formula	symmetry	system	theory	atomic volume [Å3/atom]	expt.
CaZn4O5	I4/mmm, no. 139	-	HSE06 hybrid DFT	10.6	-
MnP-type tungsten phosphide	Pnma, no. 62	-	HSE06 hybrid DFT	14.3	volume = 14.39 Å³/atom (diffraction)
LiAsCO	Cmcm, no. 63	-	rVV10	18.2	-
Rb2NaInI2Cl2	P2/m, no. 10	-	WC	37.4	-
La2AlSi2	Immm, no. 71	-	AM05	22.6	-
RuPt	P4/mmm, no. 123	-	HSE06 hybrid DFT	14.1	-
MgPb2Sn2Te5	Imm2	-	r2SCAN+rVV10+SOC	31.6	-
Co2NiSi3P6	C2, no. 5	(010) biaxial strain, ε = -2.4%	r2SCAN meta-GGA	16.3	-